* copper germanide CuGe (P6/mmm): optB88-vdW theoretical VBM–CBM gap 0.0 eV
* MgAgAs-type hafnium nickel stannide: HSE06 theoretical VBM–CBM gap 0.5 eV [measured: band gap = 0.49 eV (roughly, above 200 K, from the activation of conduction, on a single crystal)]
* ScAlN2 (P4/mmm), +1% biaxial strain in the (001) plane: r2SCAN0 theoretical VBM–CBM gap 2.9 eV
* gold sulfide Au8S (F-43m), at 6 GPa: LDA theoretical VBM–CBM gap 0.0 eV
* SnGe2N4 (Imma), +2% biaxial strain in the (001) plane: HSE06@PBE theoretical VBM–CBM gap 1.5 eV
* indium(II) telluride (Fm-3m), -3% uniaxial strain along [001], other dimensions held: PBE theoretical VBM–CBM gap 0.0 eV [measured: unstrained InTe (tetragonal TlSe-type, I4/mcm): band gap = 0.4 eV (77 K, scanning tunnelling spectroscopy)]
* InGaPAs (R3m): PW91 theoretical VBM–CBM gap 0.0 eV
* Ge5Si4Sn (R3m), -2% biaxial strain in the (11-20) plane: GFN1-xTB (tight binding) theoretical VBM–CBM gap 0.0 eV
* ZnSiN2 (P3m1), +0.75% shear strain between [11-20] and [1-100]: revPBE theoretical VBM–CBM gap 0.6 eV
* CN6Ti7 (R-3m), -2.4% uniaxial strain along [1-100]: r2SCAN theoretical VBM–CBM gap 0.0 eV
* β-diplatinum silicide: PW91 theoretical VBM–CBM gap 0.0 eV
* CaSi (P63/mmc): PBE theoretical VBM–CBM gap 0.0 eV
* scandium indium gallium oxide ScIn2GaO6 (R3), +3% biaxial strain in the (0001) plane: HSE06 theoretical VBM–CBM gap 3.4 eV
* Ni-Ag-Al compound Ni2Ag3Al3 (P4mm), on the lattice of Ni2Cu3Al3: PBE theoretical VBM–CBM gap 0.0 eV
* Pb3SSeTe (P3m1): PBEsol theoretical VBM–CBM gap 0.3 eV
* gallium mononitride (P6_3/mmc), at 1.5 GPa: GW (G0W0@PBEsol) theoretical VBM–CBM gap 2.4 eV [measured: GaN (P63mc) at ambient pressure: band gap = 3.4 eV (bulk)]
* zirconium niobium nitride ZrNbN2 (P4/mmm), +3.6% biaxial strain in the (001) plane, other dimensions held: r2SCAN theoretical VBM–CBM gap 0.0 eV
* cesium tantalum niobium oxide Cs2TaNbO6 (Pmm2): HSE06@PBE theoretical VBM–CBM gap 3.8 eV
* Al3AsP2 (Pmm2), +1.2% shear strain between [001] and [100]: HSE06@PBE theoretical VBM–CBM gap 2.0 eV
* Ge3Si5 (Cm), +0.75% uniaxial strain along [100]: PBE0@PBE theoretical VBM–CBM gap 1.6 eV
* Fe-Sn compound Fe3Sn (Pm-3m), on the lattice of Fe3Ga: PBEsol theoretical VBM–CBM gap 0.0 eV
* BNbO4 (Cmmm): GW (G0W0@PBE) theoretical VBM–CBM gap 1.6 eV
* MgZnO2 (R-3m), -2% uniaxial strain along [0001]: PBEsol+D3 theoretical VBM–CBM gap 2.5 eV [measured: Mg0.5Zn0.5O (alloy): band gap = 4.5 eV (film, metastable solid solution)]
* CdAl2S4 (I-4), at 4 GPa: HSE06@PBE theoretical VBM–CBM gap 4.2 eV [measured: CdAl2S4 (tetragonal, I-4) at ambient pressure: band gap = 4.2 eV (approximate)]
* CuAl2-type NiTa2 (I4/mcm): MS2 theoretical VBM–CBM gap 0.0 eV [measured: band gap = 0 eV (C16, a metal, no gap)]
* WMoSTe3 (P3m1): PBE theoretical VBM–CBM gap 0.3 eV
* In2Se2Te2Zn (C2): HSE06@PBE theoretical VBM–CBM gap 1.3 eV
* BaCaOS (Cmcm): LDA theoretical VBM–CBM gap 2.0 eV
* tin lead selenide SnPbSe2 (R-3m), -2.4% biaxial strain in the (10-10) plane: HSEsol theoretical VBM–CBM gap 0.0 eV
* CuAu-ordered AlAs2Ga (P-4m2): HSEsol+SOC theoretical VBM–CBM gap 1.5 eV
* S3TeV2 (Imm2), on the lattice of Mo2S3Te: r2SCAN+rVV10 theoretical VBM–CBM gap 0.0 eV
* tin monocarbide (P6_3mc): HSE06@PBE theoretical VBM–CBM gap 1.4 eV